DFT results

| compound | symmetry | case | method | result | measured |
|---|---|---|---|---|---|
| CsLi2NaSe2 | P4mm | - | PET-MAD-S 1.6 (machine-learned potential) | frequency of the lowest Γ-point optical mode (negative values denote imaginary frequencies) 62.52 cm⁻¹; direction-averaged lattice contribution to the thermal conductivity at room temperature 0.854 W/m-K; κL perpendicular to c at room temperature 1.101 W/m-K; c-axis phonon thermal conductivity κph at room temperature 0.360 W/m-K; mean phonon thermal conductivity κph at room temperature, excluding phonon-isotope scattering 0.860 W/m-K | - |
| As2BiY3 | P-3m1 | - | GGA-PBEsol | frequency of the lowest Γ-point optical mode (negative values denote imaginary frequencies) 83.78 cm⁻¹ | - |
| Sc3As2S | P-3m1 | - | MACE-MPA-0 (machine-learned potential) | frequency of the lowest Γ-point optical mode (negative values denote imaginary frequencies) 112.8 cm⁻¹ | - |
| CdHg2S4Zn | Cm | - | HSE | frequency of the lowest Γ-point optical mode (negative values denote imaginary frequencies) 27.33 cm⁻¹ | - |
| CGe2Si2Sn | I-4m2 | - | r²SCAN | frequency of the lowest Γ-point optical mode (negative values denote imaginary frequencies) 61.55 cm⁻¹ | - |
| SSiY2 | P4/mmm | keeping the Y2SiSe lattice | HSE | frequency of the lowest Γ-point optical mode (negative values denote imaginary frequencies) 105.1 cm⁻¹ | - |
| Al2GaLuO6 | R3m | - | GGA-PBEsol | frequency of the lowest Γ-point optical mode (negative values denote imaginary frequencies) 87.03 cm⁻¹; orientationally averaged electronic relative permittivity εr,∞ 3.955; polarization-averaged long-wavelength refractive index 1.989; birefringence Δn (ne − no) -0.044 | - |
| hexagonal Si2W | - | +2% equibiaxial strain in (10-10) | PET-MAD-S 1.6+D3(BJ) (machine-learned potential) | frequency of the lowest Γ-point optical mode (negative values denote imaginary frequencies) 146.3 cm⁻¹ | - |
| Au2BaSn2 | P2_1/m | - | PET-OMat-S (machine-learned potential) | frequency of the lowest Γ-point optical mode (negative values denote imaginary frequencies) 23.94 cm⁻¹ | - |
| AlO3Ti | R-3 | +0.5% equibiaxial strain in (0001) | GGA-PBEsol | frequency of the lowest Γ-point optical mode (negative values denote imaginary frequencies) 56.78 cm⁻¹ | - |
| beta-GaS | - | under uniaxial strain of +2.25% in the [0001] direction | rev-vdW-DF2 | frequency of the lowest Γ-point optical mode (negative values denote imaginary frequencies) 29.51 cm⁻¹; direction-averaged lattice contribution to the thermal conductivity at room temperature 21.81 W/m-K; κL perpendicular to c at room temperature 32.11 W/m-K; c-axis phonon thermal conductivity κph at room temperature 1.208 W/m-K; mean phonon thermal conductivity κph at room temperature, excluding phonon-isotope scattering 23.30 W/m-K | unstrained GaS (P63/mmc): thermal conductivity 10 W/(m K) (single crystal, in the basal plane, 295 K, steady-state heat flow) |
| Mg2HgZn2Te5 | R3m | +4.5% shear strain between [0001] and [11-20] | r²SCAN | frequency of the lowest Γ-point optical mode (negative values denote imaginary frequencies) 16.44 cm⁻¹ | - |